DFT results

BrTeY (Pmmn), two-dimensional crystal, 1L nanosheet
functional: HSE06+D3
theoretical band gap: 2.2 eV

AgAu2CuIn (R3m), (11-20) slab, thickness t = 8.9 Å
functional: HSE06
remark: doubtful
density of states within about 0.2 eV of the Fermi level: 0.272 states/eV per atom

Al4Te5S (Cm)
functional: PBEsol
hole mass (harmonic mean over directions): 0.336 m_e
energy of mixing from Al2S3 and Al2Te3 in the I41md structure: -5.441 meV/atom

La3In2Ge (P-3m1), (10-10) surface, 9.3 Å film
functional: AM05
density of states within about 0.2 eV of the Fermi level: 1.016 states/eV per atom

BRuTa (Pmma), V_Ru⁰ (3-fold site), supercell size: 36 atoms
functional: r2SCAN
density of states within about 0.4 eV of the Fermi level: 0.431 states/eV per atom

AgPd6Pt (Fm-3m), Cd_Pd, 1/24 substitution
functional: LDA
remark: doubtful: it includes the strain energy of another functional's geometry
substitution energy: -0.9 eV

Ba3Cl2Er2O5 (I4/mmm), V_Ba⁰ (12-fold site), 24-atom cell, chemical potentials of the pure elements
functional: MACE-MPA-0 (machine-learned potential)
formation energy: 4.8 eV

Hf5S8Se2 (C2/m), sheet, 1 layer
functional: mTASK
theoretical band gap: 2.1 eV
observed: bulk HfS1.6Se0.4 (alloy, P-3m1): band gap = 1.73 eV (300 K, optical absorption edge)

Ir5Ta3 (Pbam)
functional: LDA
density of states within about 0.4 eV of the Fermi level: 0.685 states/eV per atom

In2OY4 (P21/m)
functional: PBEsol
volume: 25 Å³ per atom

As2CoRh (P21/m), (0 1 0) slab, thickness t = 3.5 Å
functional: HSEsol
remark: doubtful
electron affinity: 5.1 eV

MnN3Zn2 (Cmc21), (1 0 0) slab, thickness t = 4.7 Å
functional: r²SCAN+rVV10
remark: not the ground state; doubtful: it includes the strain energy of another functional's geometry
surface energy: 1.5 J/m²